Calculations on SrSc7Se4S4 [Pmmm] with r2SCAN yield a cell volume per atom of 20.0 Å³ per atom.

With HSE06, we obtain for europium(II) metaborate [Pccn] a calculated band-gap energy of 3.22 eV.

With r2SCAN, we obtain for the (511) surface of Ba6Lu3Cu4InO10Se4 [Cm] (remark: may be polar) a γ_surf of 0.75 J/m^2.

With HSE06, we obtain for Li2Mo3S4 [P1] a calculated minimum direct band gap of 2.29 eV and a calculated E_gap with SO coupling of 2.16 eV.

With learned potential, on a structure that it relaxed and DFT didn't, we obtain for the (103) surface of SrPd2Si2 [I4/mmm] a H adsorption energy from a machine-learned potential (geometry optimized with that potential, not DFT) of -0.22 eV, a ML-potential ΔE_ads(CO) on the ML-relaxed, not DFT-relaxed, structure of -0.48 eV and an adsorption energy difference (H minus CO) from a machine-learning interatomic potential at its own optimized geometry without DFT reoptimization of 0.25 eV.

With a search for hops corrected in HSE06 (with a learned potential, which alone relaxed some or all structures), we obtain for molybdic oxide [I23] (ion: O, by: vacancy, directions: 3) a HSE06 hybrid-functional 3D percolation barrier for oxygen vacancy hopping of 0.23 eV.

Calculations on the (01-15) surface plane of Ba4O3 [R-3m] with r2SCAN+rVV10 yield a workfunction of 2.62 eV.

Calculations on the (210) surface plane of WCoB [Pnma] (non-spin-polarized) with r2SCAN yield a γ_surf of 3.41 J/m^2.

With HSE06, we obtain for zinc diphosphide [I4_1/amd] a calculated band-gap energy of 0.00 eV. As measured, ZnP2 (P41212) has a band gap of 2.18 eV (single crystal, 293 K).

Calculations on CaAuC4 [Pmma] with r2SCAN yield a density of 5.65 g/cc, a signed distance to the hull of all other phases (positive above) of 69 meV atom⁻¹, a cohesion energy of 6.21 eV atom⁻¹ and a D(EF) of 0.25 per eV per atom.

Calculations on TlNdS2 [R-3m] with r2SCAN+rVV10 yield a modulus of rigidity of 27 GPa and a Young's modulus of 68 GPa.

With r2SCAN, we obtain for ZrCuSi [Pnma] a bulk modulus of 156 GPa.

Calculations on K3IrO4 [I4/mmm] with r2SCAN (remark: the magnetic order is undecided) yield a maximum local moment m_max of 0.66 μB, a saturation magnetisation μ_0M_s of 0.17 T and a ferromagnetic stabilization energy relative to the lowest competing magnetic order of -0.2 meV per magnetic atom.

Calculations on Ta(SeO3)F3 [R-3] with vdW-DF-cx yield a ΔEf of -2.23 eV atom⁻¹.

With r2SCAN, we obtain for the (10-2) surface plane of beta-sulfuric anhydride [P2_1/c] a γ_surf of 0.02 J/m^2.

Calculations on Hf4Os5Si [P4/mmm] with r2SCAN yield a cell volume per atom of 16.2 Å³ per atom.

With r2SCAN+U, we obtain for the (100) surface of Cr5O12 [Ia-3d] an energy of adsorption of H2O at a metal or metalloid ion site of -1.39 eV, an energy of adsorption of NH3 at a metal or metalloid ion site of -1.70 eV and an E_ads(H2O) − E_ads(NH3) on a metal or metalloid ion of 0.32 eV.

Calculations on HfNi4Zn [F-43m] with r2SCAN yield a net spin moment of 0.00 Bohr magnetons per atom.

Calculations on iron hemiboride [Fddd] with r2SCAN yield a density of 7.39 g/cc, a signed distance to the hull of all other phases (positive above) of 6 meV atom⁻¹, a cohesion energy of 5.41 eV atom⁻¹ and a D(EF) of 0.53 per eV per atom. When Fe2B (I4/mcm) is measured, the density is 7.43 g/cm³.

Calculations on Mg2TiSnO6 [R-3] with r2SCAN yield a modulus of rigidity of 89 GPa and a Young's modulus of 227 GPa.

With r2SCAN+U+rVV10, we obtain for HfTaMoO6 [P-31c] a cell volume per atom of 11.9 Å³ per atom.

Calculations on Cu in dilute solid solution in ScMnB4 [Pbam] with r2SCAN yield a solution energy of Cu of 0.57 eV, a solution energy of Cu at the solubility limit of 0.57 eV, a change in supercell volume due to one Cu atom of 1.3 Å^3 and a ΔH_sol(saturation) − ΔH_sol(elemental reference) of 0.00 eV.

Calculations on Sc4Zr8N15 [C2/m] with r2SCAN yield a modulus of rigidity of 108 GPa and a Young's modulus of 273 GPa.

With r2SCAN+rVV10, we obtain for ordered Hf0.5Zr0.5Se2 [P2/m] a cell volume per atom of 25.4 Å³ per atom.

With r2SCAN+rVV10, we obtain for ordered Cd0.8Zn0.2O [I4/m] a density of 8.07 g/cc, a signed distance to the hull of all other phases (positive above) of 46 meV atom⁻¹ and a cohesion energy of 3.46 eV atom⁻¹.

Calculations on Li2MgAl20 [I4mm] with r2SCAN yield a density of 2.56 g/cc, a signed distance to the hull of all other phases (positive above) of 19 meV atom⁻¹, a cohesion energy of 3.35 eV atom⁻¹ and a D(EF) of 0.33 per eV per atom.

With PBEsol, we obtain for Zr4W3Re5 [R-3m] a density of 14.62 g/cc, a signed distance to the hull of all other phases (positive above) of 25 meV atom⁻¹ and a D(EF) of 0.88 per eV per atom.

With r2SCANh, we obtain for a neutral Ge vacancy in CaMg15Ge16AsN31 [P1] (germanium chemical potential at its upper limit) a defect formation energy of 0.19 eV.

Calculations on Li4CaW3O12 [P2/c] with r2SCAN (remark: with most of the surface rearranged) yield a crystal elongation from the Wulff construction of 1.5, a Wulff shape flatness of 1.21, a fractional area of the dominant set of symmetry-equivalent faces on the Wulff polyhedron of 43 %, a weighted surface energy γ̄ (Wulff shape) of 0.43 J/m^2, a 5 nm particle formation energy of -2.488 eV atom⁻¹ and an ECS sphericity of 0.82.

With r2SCAN+rVV10, we obtain for BiMg3I3 [I4_132] a density of 4.08 g/cc and a cohesion energy of 2.54 eV atom⁻¹.

With a fit to the RPA's screening (on r2SCAN's bands), we obtain for BaCuMgInSe4 [I-4] an inverse screening radius of 1.19 Å⁻¹.

With the study of a defect (r2SCAN+rVV10, against HSE06's band edges), we obtain for an interstitial H atom in CuIn2PSe2 [I-4m2] an energy of formation of the defect with the Fermi energy at the gap centre, in the growth limit that favours it of 1.45 eV.